Task: estimate the r2SCAN+rVV10 result for 2H-MoTe2 in P63/mmc (-1% biaxial strain in the (0001) plane).
Answer: average volume per atom 25.4 Å3/atom
When unstrained MoTe2 (P63/mmc) is measured, the volume is 24.96 Å³/atom (diffraction).